Volume, by material and method

B1 CrN
- calculated, DFT (r2SCAN): 8.88 Å³/atom
- calculated, DFT-PBE: 8.75 Å³/atom
- calculated, PBE0: 8.88 Å³/atom
- calculated, hybrid DFT (HSE06): 8.88 Å³/atom
- calculated, DFT (LDA): 8.12 Å³/atom
- measured: 8.92 Å³/atom (diffraction)

β-ReO2
- calculated, r2SCAN+rVV10: 10.32 Å³/atom
- calculated, DFT (LDA): 10.09 Å³/atom
- calculated, DFT (r2SCAN): 10.4 Å³/atom
- calculated, DFT-PBE: 10.61 Å³/atom
- calculated, DFT-PBEsol: 10.29 Å³/atom
- measured: 10.41 Å³/atom (diffraction)

SrAg2Sn2 (I4/mmm)
- calculated, TM: 24.82 Å³/atom
- calculated, DFT-PBEsol: 24.86 Å³/atom
- calculated, DFT (LDA): 23.87 Å³/atom
- calculated, DFT-PBE: 26.37 Å³/atom
- calculated, DFT (r2SCAN): 25.67 Å³/atom
- measured: 25.58 Å³/atom (diffraction)

EuAg2Si2 (I4/mmm)
- calculated, DFT-PBEsol: 18.61 Å³/atom
- calculated, DFT (r2SCAN): 19.42 Å³/atom
- calculated, optPBE-vdW: 19.9 Å³/atom
- calculated, DFT-PBE: 19.61 Å³/atom
- calculated, PET-OMat-S (machine-learned potential): 19.68 Å³/atom
- measured: 19.48 Å³/atom (diffraction)
- measured: 19.37 Å³/atom (diffraction)

HgC4N3H5Cl2 (P21/m)
- calculated, r2SCAN+rVV10: 12.06 Å³/atom
- measured: 12.69 Å³/atom (294 K, diffraction)

C26H12Br4GaS14 (P21/m)
- calculated, r2SCAN+D3(BJ): 15.84 Å³/atom
- calculated, rVV10: 15.76 Å³/atom
- calculated, HSE06+D3(BJ): 15.57 Å³/atom
- measured: 16.26 Å³/atom (298 K, diffraction)

PrLuSe3 (Cmcm)
- calculated, hybrid DFT (HSE06): 26.38 Å³/atom
- calculated, PBE0: 26.39 Å³/atom
- calculated, DFT-PBEsol: 25.4 Å³/atom
- calculated, DFT-PBE: 26.64 Å³/atom
- calculated, DFT (r2SCAN): 26.44 Å³/atom
- measured: 25.67 Å³/atom (193 K, diffraction)

Tb4GaSbS9 (Aea2)
- calculated, optB88-vdW: 22.17 Å³/atom
- calculated, DFT-PBEsol: 21.24 Å³/atom
- calculated, DFT (r2SCAN): 22.18 Å³/atom
- calculated, RPBE: 23.39 Å³/atom
- calculated, DFT-PBE: 22.43 Å³/atom
- measured: 21.94 Å³/atom (293 K, diffraction)

C5H5CuN3O5 (Pnma)
- calculated, r2SCAN+rVV10: 9.88 Å³/atom
- measured: 10.20 Å³/atom (173 K, diffraction)

Bi3B5O12 (Pnma)
- calculated, HSE06+D3: 11.54 Å³/atom
- calculated, r2SCAN+rVV10: 11.6 Å³/atom
- measured: 11.72 Å³/atom (diffraction)

green phase BaGd2CuO5
- calculated, DFT-PBEsol: 13.79 Å³/atom
- calculated, DFT-PBE: 14.47 Å³/atom
- calculated, DFT (LDA): 13.3 Å³/atom
- calculated, hybrid DFT (HSE06): 14.14 Å³/atom
- calculated, PBE0: 14.14 Å³/atom
- measured: 14.16 Å³/atom (diffraction)

IrTe (P63/mmc)
- calculated, DFT-PBE: 20.71 Å³/atom
- calculated, DFT (r2SCAN): 20.27 Å³/atom
- calculated, r2SCAN+rVV10: 20.05 Å³/atom
- measured: 18.09 Å³/atom (diffraction)

Tm2MoO6 (C2/c)
- calculated, hybrid DFT (HSE06): 12.22 Å³/atom
- calculated, DFT (r2SCAN): 12.17 Å³/atom
- measured: 12.45 Å³/atom (diffraction)

cubic Laves phase NpIr2
- calculated, PET-OMat-S (machine-learned potential): 17.91 Å³/atom
- calculated, DFT-PBEsol: 17.23 Å³/atom
- calculated, DFT (r2SCAN): 18.07 Å³/atom
- calculated, hybrid DFT (HSE06): 18.07 Å³/atom
- calculated, DFT (LDA): 16.9 Å³/atom
- measured: 17.64 Å³/atom (diffraction)
- measured: 17.46 Å³/atom (diffraction)

Na5AlO4 (Pbca)
- calculated, r2SCAN0: 12.9 Å³/atom
- calculated, DFT (r2SCAN): 13.18 Å³/atom
- measured: 13.29 Å³/atom (diffraction)

TeCl4 (C2/c)
- calculated, DFT (LDA): 26.85 Å³/atom
- calculated, r2SCAN+D3: 29.71 Å³/atom
- calculated, DFT (r2SCAN): 31.96 Å³/atom
- calculated, optB88-vdW: 29.4 Å³/atom
- calculated, rev-vdW-DF2: 29.57 Å³/atom
- measured: 29.59 Å³/atom (173 K, diffraction)